We ran DFT-HSE06 on GdCrO3 [Pnma] and found that its calculated minimum direct band gap is 4.48 eV. In experiments on it, the band gap is 3.21 eV (powder, UV-Vis diffuse reflectance).
When orthorhombic CrPt₅ intermetallic [Cmmm] is calculated with DFT-r2SCAN, the atomic volume is 15.0 Å³ per atom.
We ran DFT-r2SCAN on hexagonal CuAs (copper arsenide) [P6₃/mmc] and found that its atomic volume is 15.8 Å³ per atom.
We ran r2SCAN+rVV10 on orthorhombic Hg₅Pb intermetallic [Pmmn] and found that its energy width of the hyperbolic regime is 0.00 eV, its C* (CIE L*C*h) is 1, its perceptual lightness L* is 86, its CIELAB a* is 0.00, its yellowness (b*) is -1 and its smallest principal plasma frequency ħω_p is 6.02 eV.
We ran DFT-r2SCAN on cubic ZnMnFe₄O₈ (zinc manganese iron oxide) [F-43m] and found that its highest magnetic moment on any atom is 3.91 μ_B, its net magnetization is 1.16 T and its E(lowest non-FM order) − E(FM) is -187 meV per magnetic atom. Measurements on Mn0.5Zn0.5Fe2O4 (alloy, Fd-3m) find a saturation magnetisation of 0.25 T (ceramic).
We ran r2SCAN+rVV10 on a rhombohedral Bi₂TeS₂(0001) slab [R-3m] and found that its E_vac − E_VBM is 6.45 eV.
When tetragonal Cu₂HgGeTe₄ [I-4] is calculated with r2SCAN+rVV10, the mass per unit volume is 6.69 g/cm³, the formation energy with respect to competing phases is 16 meV atom⁻¹ and the cohesive energy per atom is 2.99 eV per atom. Experimentally, Cu2HgGeTe4 (tetragonal, I-42m) has a density of 6.743 g/cm³ (calculated from X-ray cell).
When monoclinic Sr₃Ge₂N₂ [P2₁/m] is calculated with r2SCAN, with independent particles, the film extinction coefficient at 248 nm is 1.45 and the film refractive index at 248 nm is 1.84.